First-principles data

MoNb3W4 (space group I4/mmm, #139) (I4/mmm atomic arrangement with 50% mixed pairs) was studied in PET-OMat-S (machine-learned potential), where its formation enthalpy equals -0.03 eV/atom. Within DFT (PBEsol), KZrTe2 (space group R3m) is found to have a bulk modulus K of 38 GPa. Within HSE06 hybrid DFT, FeMnNi4Pt4 (space group P4mm, #99) (remark: not the ground state) is found to have a calculated bandgap energy of 0.00 eV. Ge2Ta2W (space group P4/mbm, #127) (-1.5% biaxial strain parallel to (001)) was studied in LDA (VWN), where its near-Fermi-level density of states (DOS, window half-width ≈ 0.2 eV) equals 0.541 states/eV per atom. SrCaPd2O6 (space group Amm2) was studied in r2SCAN meta-GGA, where its calculated direct gap Eg,dir equals 0.958 eV. Within DFT (PBEsol), B2C2La3N2 (space group C2/m, #12) is found to have a formation enthalpy of -0.80 eV/atom. AlAuCu2 (space group F-43m, #216) was studied in r2SCAN meta-GGA, where its density ρ equals 10.63 g/cc, its mean nearest-neighbour (NN) spacing equals 2.611 Å, its a-axis length equals 6.031 Å and its shortest interatomic distance involving Au equals 2.611 Å. Within DFT (PBEsol), Al2Fe7 (space group P-3m1, #164) is found to have an a-axis length of 4.010 Å, a c of 7.333 Å, a density ρ of 7.235 g/cc and a mean nearest-neighbour (NN) spacing of 2.394 Å. Within HISS, V6CO2 (space group P-31m) is found to have a volume per atom of 10.2 Å3/atom. Experimentally, PSi (Cmc21) has a volume of 20.64 Å³/atom (293 K, diffraction). PSi (space group P-3m1, #164) was studied in BEEF-vdW, where its volume per atom equals 22.0 Å3/atom. CoNi5O8 (space group F-43m) was studied in HLE17, where its net spin moment equals 0.77 μ_B/atom. Within DFT (PBEsol), Na4CdAs2 (space group R-3m) (+2.4% biaxial strain in the (0001) plane) is found to have a volume per atom of 29.1 Å3/atom. Within SevenNet-l3i5+D3(BJ) (machine-learned potential), LuO3Y (space group R-3c, #167) is found to have a lowest optical-branch frequency at the BZ center (negative for an imaginary mode) of -185.5 cm⁻¹. Within HSEsol+SOC, CdCu2Sc4Zn (space group R-3m, #166) (-0.75% biaxial strain parallel to (0001)) is found to have a calculated bandgap energy of 0.00 eV. Within r²SCAN+D3(BJ), S4Se2VZr2 (space group Cm, #8) is found to have a volume per atom of 21.7 Å3/atom. Within DFT (PBEsol), Al2AsGaN2 (space group P3m1, #156) (+1.5% biaxial strain parallel to (10-10)) is found to have a volume per atom of 14.2 Å3/atom. Within r²SCAN+rVV10, monoclinic benzene (C6H6) (space group P21/c) (at 4 GPa) (remark: doubtful) is found to have a hole effective mass (harmonic mean over directions) of 1.876 m_0. Within WC, Ag2Cl6LiSb (space group R3, #146) is found to have a hole effective mass (harmonic mean over directions) of 2.258 m_0. Within rev-vdW-DF2, NbS8TaWZr (space group Cm, #8) is found to have a volume per atom of 19.7 Å3/atom. Within r2SCAN meta-GGA, C2CrMo2N2Nb (space group P-3m1, #164) is found to have a volume per atom of 10.0 Å3/atom. Pt4Ti3 (space group I4/mmm, #139) was studied in r2SCAN meta-GGA, where its elastic stiffness constant C33 equals 307.6 GPa, its elastic stiffness constant C44 equals 81.39 GPa and its νH equals 0.341. Within BEEF-vdW, Al7P6Sb (space group Cm, #8) (+1.5% axial strain in the [010] direction) is found to have a hole effective mass (harmonic mean over directions) of 0.385 m_0. Within r²SCAN-L, CoTa8 (space group I4/mmm, #139) is found to have a near-Fermi-level density of states (DOS, window half-width ≈ 0.2 eV) of 0.918 states/eV per atom. Hf3NiP (space group Cmcm) was studied in DFT (PBEsol), where its Debye temperature from elastic constants equals 291.8 K. Within HSE06 hybrid DFT, C8CrTa4WZr2 (space group P-1, #2) is found to have a near-Fermi-level density of states (DOS, window half-width ≈ 0.4 eV) of 0.236 states/eV per atom, a spin polarization near the Fermi level of -6.91 % and a maximum local spin moment of 2.574 Bohr magnetons. Within PET-OMAD-S (machine-learned potential), Mg2SSe3Sn2 (space group P3m1, #156) is found to have a lowest optical-branch frequency at the BZ center (negative for an imaginary mode) of -26.66 cm⁻¹. Ag2Cu4Pt3Sn3 (space group P3m1, #156) was studied in DFT (PBEsol), where its volume per atom equals 15.9 Å3/atom. HfNi4Cd (space group F-43m) was studied in HSE06 hybrid DFT, where its formation enthalpy equals -0.27 eV/atom. Within r2SCAN meta-GGA, RhCo2Ni (space group Pmm2) (-0.75% biaxial strain in the (001) plane) is found to have a net spin moment of 1.33 μ_B/atom. Al2Fe9Pt (space group P-3m1, #164) was studied in DFT (PBEsol), where its bulk modulus K equals 160 GPa. CuPdSn4 (space group P4/mmm, #123) was studied in r²SCAN+SOC, where its near-Fermi-level density of states (DOS, window half-width ≈ 0.2 eV) equals 0.319 states/eV per atom. Within r2SCAN meta-GGA, orthorhombic O4SnW (shear strain of +1.2% between the [010] and [001] directions) is found to have a conduction-band effective mass of 2.63 m_0.